DFT results

## CaIn$_2$As$_2$ (No. 166)
r2SCAN-L results
computed minimum direct band gap: 0.186 eV

## ordered Na$_{0.5}$Li$_{0.5}$CaAs$_{0.5}$P$_{0.5}$ (No. 6), 2/2 SL
DFT-r2SCAN results
volume per atom: 25.1 Å³/atom

## Y2SbAs (P4/mmm)
DFT-r2SCAN results
volume per atom: 27.4 Å³/atom

## CaAsO$_2$Cl (No. 11)
HSE06+BSE results
lowest direct exciton binding energy: 1.052 eV
optical gap (lowest bright exciton): 4.511 eV
index of refraction n at a wavelength of 589 nm accounting for electron-hole attraction: 2.078

## ordered Si$_{0.5}$Ge$_{0.1}$Sn$_{0.4}$ (No. 160), under an applied pressure of 1 GPa
MACE-MPA-0 (machine-learned potential) results
remark: without LO-TO splitting
highest-frequency Γ mode without LO–TO splitting: 408 cm^-1

## Ca2SrBr6 (P-62m)
DFT-PBEsol results
lowest ω$_{opt}$(Γ) (< 0 if imaginary): -67.52 cm^-1
relative permittivity ε$_r$ (electronic contribution, averaged over directions): 4.126
long-wavelength index of refraction (isotropic average): 2.031
birefringence (n$_e$ − n$_o$): -0.010

## TlLiCd$_3$O$_4$ (No. 8)
DFT (LDA) results
computed minimum direct band gap: 1.222 eV

## Sr$_2$AuP (No. 225)
DFT-r2SCAN results
formation enthalpy: -1.04 eV per atom

## CoAlGe (No. 129)
DFT (LDA) results
DOS within ~0.4 eV of E$_F$: 0.585 states/eV per atom
max. atomic spin moment m$_s$: 0.000 μ_B

## Li$_2$GeI$_4$ (No. 12), in the Li$_2$SnI$_4$ lattice
HISS+SOC results
computed minimum direct band gap: 3.378 eV

## MoCu$_2$ (No. 191)
MACE-MPA-0 (machine-learned potential) results
incompressibility: 211 GPa

## Rb2Ag2TiSe4 (C222), on the lattice of K2Ag2TiSe4
DD-r2SCANH+SOC results
computed minimum direct band gap: 2.981 eV

## NbPd$_6$Sn (No. 123)
HSEsol+SOC results
computed energy band gap: 0.00 eV

## Ba$_2$AsPS$_6$ (No. 146)
HSE06+D3(BJ) results
formation enthalpy: -1.33 eV per atom

## CsNaOsO$_4$ (No. 82), in the RbNaOsO$_4$ lattice
DFT-HSE06 results
computed energy band gap: 2.52 eV

## SrAgLiSi$_2$ (No. 119), in the SrAgCuSi$_2$ lattice
DFT-r2SCAN results
ρλ along the c-axis: 11.37 10⁻¹⁶ Ω m²

## LaCd2SnGe (I4mm)
HISS results
DOS within ~0.2 eV of E$_F$: 0.272 states/eV per atom

## ordered CuIn$_{0.5}$Ga$_{0.5}$Te$_2$ (No. 82)
DFT-r2SCAN results
remark: without LO-TO splitting
highest-frequency Γ mode without LO–TO splitting: 194 cm^-1

## rock-salt hafnium carbide
DFT-r2SCAN results
a: 4.634 Å
calculated density: 12.71 g/cm³
average distance from each atom to its closest neighbor: 2.317 Å
measured: a = 4.65 Å (fcc), density = 12.67 g/cm³ (NaCl type, X-ray density)

## AgInTe$_2$ (silver indium telluride) (No. 121)
DFT-PBEsol results
volume per atom: 32.9 Å³/atom
measured: AgInTe2 (I-42d): volume = 33.02 Å³/atom (diffraction)

## TiNbMnRu (Cmm2)
r2SCAN+rVV10 results
DOS within ~0.4 eV of E$_F$: 0.310 states/eV per atom

## Li$_3$PSe$_4$ (lithium tetraselenophosphate) (No. 31), under an applied pressure of 1.5 GPa
DFT-HSE06 results
computed minimum direct band gap: 3.007 eV

## Co2NiSi3P6 (C2)
MACE-MPA-0 (machine-learned potential) results
v$_t$ (polycrystal): 2.517 km/s
Debye temperature (elastic): 332.5 K

## InGa$_5$P$_3$Sb$_3$ (No. 156), in the InGa$_5$P$_3$As$_3$ lattice
DFT-r2SCAN results
DOS within ~0.4 eV of E$_F$: 0.114 states/eV per atom

## Cu$_3$Si$_2$ (No. 166), +3.38% [0001]/[1$\bar{1}$00] shear strain
PET-OMAD-S (machine-learned potential) results
strain energy per atom: 2.403 meV/atom
shearing stress (τ): 1.906 GPa

## CoSn$_2$ (cobalt distannide) (No. 140), -3% uniaxial deformation along [110]
DFT-r2SCAN results
lowest ω$_{opt}$(Γ) (< 0 if imaginary): 98.11 cm^-1

## CsNaCdO2 (C2/m)
rVV10 results
computed minimum direct band gap: 1.248 eV

## AuNi$_7$ (No. 225)
DFT-PBEsol results
elastic constant C$_{44}$: 128.0 GPa
max. atomic spin moment m$_s$: 0.688 μ_B
isotropic Poisson ratio (VRH): 0.315
polycrystalline longitudinal sound velocity: 5.539 km/s
v$_t$ (polycrystal): 2.876 km/s
Debye temperature (elastic): 427.3 K

## BeHgCdS$_3$ (No. 44)
LMBJ results
electron effective mass m*: 0.26 m_e

## La$_2$VNiO$_6$ (No. 148)
DFT-r2SCAN results
remark: not the ground state
lowest ω$_{opt}$(Γ) (< 0 if imaginary): 62.48 cm^-1

## ordered Mg$_{0.2}$Zn$_{0.8}$S$_{0.6}$Te$_{0.4}$ (No. 8)
SevenNet-0 (machine-learned potential) results
formation enthalpy: -0.75 eV per atom

## Sr$_3$YSi$_4$ (No. 8)
DFT-PBEsol results
formation enthalpy: -0.55 eV per atom